DFT results

Compound  Space group  Case  Method  Remark  Result  observed
rock-salt lithium chloride  -  -  PBEsol  -  crystal density 2.170 g/cm3; avg. NN distance r$_{NN}$ 2.531 Å; unit-cell parameter a 5.063 Å; Li-site bond length averaged over the 6 nearest neighbours 2.531 Å  density = 2.068 g/cm³ (rock salt, 295 K, X-ray density), a = 5.14 Å (NaCl structure, 298 K)
rock-salt LaS  Fm-3m  +3% biaxial strain in the (001) plane  PET-MAD-S 1.6 (machine-learned potential)  -  V/N 26.8 Å3/atom  unstrained LaS (Fm-3m): volume = 24.24 Å³/atom (diffraction)
cubic ordered Sn$_{0.875}$Si$_{0.125}$  P$\bar{4}$3m, No. 215  -  PBEsol  -  crystal density 5.441 g/cm3; avg. NN distance r$_{NN}$ 2.710 Å; unit-cell parameter a 6.400 Å; mean nearest-neighbour (NN) distance of tin for a coordination number of 4 2.791 Å; mean nearest-neighbour (NN) distance of silicon for a coordination number of 4 2.648 Å  -
tetragonal GaBP$_{2}$  P$\bar{4}$m2, No. 115  -  LDA  doubtful: the gap is so narrow that the bands may be inverted  directionally averaged hole effective mass (harmonic mean) 0.238 m_e  -
trigonal CaGaGeH  P3m1, No. 156  -  PET-OMAD-S (machine-learned potential)  -  stiffness matrix element C44 33.58 GPa; VRH Poisson's ratio 0.244; longitudinal sound velocity v$_{l}$ (polycrystalline) 4.682 km/s; shear sound speed (polycrystalline) 2.724 km/s; θ$_{D}$^el 350.4 K  -
β-lithium aluminide  -  P = 20 GPa  PBEsol  doubtful  λ$_{ep}$ 0.222  -
tetragonal Hf$_{2}$ZrTiN$_{4}$  I$\bar{4}$m2, No. 119  -  PBEsol  -  compression modulus 278 GPa  -
tetragonal AlBP$_{2}$  P$\bar{4}$m2, No. 115  -  LDA  -  V/N 15.4 Å3/atom  -
rutile SnO2  P42/mnm  at 1.5 GPa  PBEsol  -  relative change in volume ΔV/V$_{0}$ -0.780 %  -
rutile GeO2  P42/mnm  +1% biaxial strain in the (001) plane  PBEsol  -  Voigt–Reuss–Hill shear modulus 128.9 GPa; Hill Young's modulus E$_{H}$ 320.8 GPa; stiffness matrix element C11 265.8 GPa; stiffness matrix element C12 143.1 GPa; stiffness matrix element C13 155.0 GPa  unstrained GeO2 (P42/mnm): C11 = 337.2 GPa (single crystal, ultrasonics), C13 = 187.4 GPa (single crystal, ultrasonics); unstrained GeO2 (rutile structure, P42/mnm): C12 = 188.2 GPa (298 K); unstrained GeO2 (tetragonal, P42/mnm): shear modulus = 150 GPa, Young's modulus = 378 GPa
tetragonal TiAgCu$_{2}$  I$\bar{4}$m2, No. 119  -  PET-OMat-S (machine-learned potential)  -  V/N 14.5 Å3/atom  -
antifluorite lithium selenide  Fm$\bar{3}$m, No. 225  -  GW (G0W0@PBEsol)  -  calculated minimum direct band gap 5.033 eV  -
L21 TiAu$_{2}$In  -  -  PET-OMAD-S (machine-learned potential)  -  heat of formation -0.33 eV atom⁻¹  -
cadmoselite (cadmium selenide)  -  -  PBE+D3  -  calculated minimum direct band gap 0.638 eV  band gap = 1.74 eV (hexagonal)
L10 AuCu  P4/mmm  at 12 GPa  PBEsol  -  relative change in volume ΔV/V$_{0}$ -5.799 %  -
rhombohedral HfSiC$_{2}$  R3m, No. 160  uniaxial strain ∥ [0001]: -1%  optB88-vdW  doubtful  electron band mass 0.68 m_e  -